Computed values

AlCo₂Fe (space group Fm3̄m)
functional: OFR2
density of states within about 0.4 eV of the Fermi level: 0.287 states/eV per atom
spin polarisation near the Fermi level: 41.76 %
largest spin moment on one atom: 2.757 μB
experiment: CoFe0.5Al0.5 (Pm-3m): ordered moment = 2.68 μB (film, 10 nm, for Fe, 300 K, XMCD sum rules)

Mg5Zn3 (space group P63/mcm), neutral H interstitial, 32-atom cell
functional: DFT-LDA
density of states within about 0.4 eV of the Fermi level: 0.321 states/eV per atom

SeTeZr₂ (space group Pmc2₁)
functional: DFT (PBEsol)
formation energy: -1.11 eV/atom

PSZr (space group C2/m), Br at the S position, 1 in 10
functional: PET-OMat-S (machine-learned potential)
substitution energy: 0.35 eV

SrNi6P2 (space group P4/mmm), neutral Ni interstitial, 36-atom cell, from the pure elements
functional: DFT (r2SCAN)
formation energy: 1.45 eV

Ti3TaC2 (space group P63/mmc), neutral Ti-on-Ta antisite, 48-atom cell
functional: hybrid DFT (HSE06)
density of states within about 0.4 eV of the Fermi level: 0.454 states/eV per atom

N₄ScZr₄(001) surface (space group I4/m), 9.1 Å film
functional: DFT (PBEsol)
density of states within about 0.2 eV of the Fermi level: 0.478 states/eV per atom

Cd₂Hg₂SSe₃ (space group P3m1)
functional: MACE-MPA-0 (machine-learned potential)
bulk modulus: 41 GPa

CoNb(010) surface (space group Pnma), 7.9 Å film
functional: mBEEF
remark: doubtful: it includes the strain energy of another functional's geometry
surface energy: 2.62 J/m2

IrPTe (space group P2₁3)
functional: DFT (PBEsol)
computed smallest direct gap: 1.506 eV

γ-trititanium pentaoxide (space group C2/c), Rh at the Ti position (site 1 of 2), 1 in 12
functional: DFT (PBEsol)
substitution energy: 5.10 eV

Rb2Pt3S4 (space group Fmmm), neutral H interstitial, 36-atom cell, from the pure elements
functional: DFT (r2SCAN)
formation energy: 1.56 eV

Sc8Te3S5Se2 (space group P1)
functional: MACE-MPA-0 (machine-learned potential)
formation energy: -1.64 eV/atom

Sr2PbO4-type cadmium orthostannate, H at the O position (4-fold site), 1 in 16
functional: DFT (r2SCAN)
substitution energy: 4.38 eV

Hf₃NZr₆ (space group Cmc2₁), F at the N position, 1 in 4
functional: TM
remark: doubtful: it includes the strain energy of another functional's geometry
substitution energy: 0.00 eV

Sc6Al2O (space group Fm-3m), Se substituting for O, 1 in 4
functional: HSE12
density of states within about 0.4 eV of the Fermi level: 0.723 states/eV per atom

Al₂RuTi (space group F4̄3m), neutral antisite Ru on the Al sublattice (next to 4 Al and 4 Ru), 32-atom cell, from the pure elements
functional: hybrid DFT (HSE06)
remark: doubtful: it includes the strain energy of another functional's geometry
formation energy: 2.11 eV

Ga₄NP₃ (space group R3m), Sb at the P position (site 2 of 3), 1 in 12
functional: DFT (PBEsol)
substitution energy: 1.61 eV

NbRu₄Y₃ (space group P4/mmm), Ni at the Ru position (8-fold site), 1 in 16
functional: DFT (r2SCAN)
lattice constant a: 3.299 Å
lattice constant c: 13.60 Å
mean distance from the doped site to its 8 nearest neighbours: 2.898 Å
change in volume per atom: -0.135 %

Hf2TaS5Te (space group Cm)
functional: rVV10
computed band gap: 0.00 eV

AtLaO (space group P4/nmm), 2D sheet, 2 layers
functional: HSE06+D3
mean distance to the nearest neighbour: 2.780 Å
height between the outermost atoms: 16.17 Å
mean spacing of the layers: 9.777 Å

Sc4FeTe (space group C2/c), (010) surface, 12.1 Å film
functional: optB88-vdW
remark: doubtful: it includes the strain energy of another functional's geometry
surface energy: 0.89 J/m2

Pt₂S₅Se₃Sn₂ (space group P3m1), neutral antisite Se on the Pt sublattice (next to 6 S), 36-atom cell
functional: N12
computed widest gap near the Fermi level: 0.346 eV
computed gap between filled and empty levels: 0.346 eV

K₂Sn₃Te₅(100) surface (space group C2/m), 13.6 Å film
functional: hybrid DFT (HSE06)
computed smallest direct gap: 0.732 eV

C₈Si₇Ti (space group Cm), B at the C position (site 6 of 8), 1 in 16
functional: vdW-DF-C09
remark: doubtful
computed widest gap near the Fermi level: 0.658 eV

MoS₂Se₂W (space group Pmc2₁)
functional: rev-vdW-DF2
volume: 19.4 Å³/atom

Al₂InP₂Sb(112̄0) surface (space group P3m1), 8.1 Å film
functional: DFT-LDA
ionization energy: 5.14 eV

CoAuSn4 (space group R-3m), (10-10) surface, 7.7 Å film
functional: hybrid DFT (HSE06)
computed band gap: 0.00 eV

CoFeSi (space group P6̄2m), neutral missing Fe atom, 27-atom cell
functional: r2SCAN+rVV10
density of states within about 0.4 eV of the Fermi level: 0.573 states/eV per atom
spin polarisation near the Fermi level: -56.96 %
net spin moment of the cell: 25.93 μB
largest spin moment on one atom: 2.838 μB

CMn₆N₂ (space group P3̄1m), P at the N position, 1 in 6
functional: DFT (r2SCAN)
density of states within about 0.4 eV of the Fermi level: 0.525 states/eV per atom
spin polarisation near the Fermi level: -15.14 %
net spin moment of the cell: 47.32 μB
largest spin moment on one atom: 2.784 μB

B₂Ga₂P₃Sb (space group P1), Si at the P position (site 2 of 6), 1 in 12
functional: MACE-MPA-0 (machine-learned potential)
substitution energy: 0.96 eV

GaPt₂Ti (space group P6₃/mmc)
functional: PET-OMat-S (machine-learned potential)
lowest optical phonon at the zone centre (negative if imaginary): 39.34 cm⁻¹